{"compound": "scheelite-type LuVO4", "space_group": "I41/a", "method": "DFT (r2SCAN)", "mean atomic volume [Å³/atom]": 11, "expt.": "LuVO4 (I41/amd): volume 12.80 Å³/atom (298 K, diffraction)"}
{"compound": "PtAlCrSe4", "space_group": "P21/m", "method": "r2SCAN+rVV10", "mean atomic volume [Å³/atom]": 22}
{"compound": "AlTiN", "space_group": "P3m1", "method": "DFT (r2SCAN)", "mean atomic volume [Å³/atom]": 13}
{"compound": "LaRh", "space_group": "P63/mmc", "method": "DFT (r2SCAN)", "mean atomic volume [Å³/atom]": 25}
{"compound": "Fe5AgSe2", "space_group": "Amm2", "method": "r2SCAN+rVV10", "mean atomic volume [Å³/atom]": 17}
{"compound": "GeNbO", "space_group": "Cmcm", "method": "DFT (r2SCAN)", "mean atomic volume [Å³/atom]": 14}
{"compound": "Ca2Si", "space_group": "P4/n", "method": "r2SCAN+rVV10", "mean atomic volume [Å³/atom]": 30}
{"compound": "CaSc2Ni", "space_group": "Pmc21", "method": "DFT (r2SCAN)", "mean atomic volume [Å³/atom]": 25}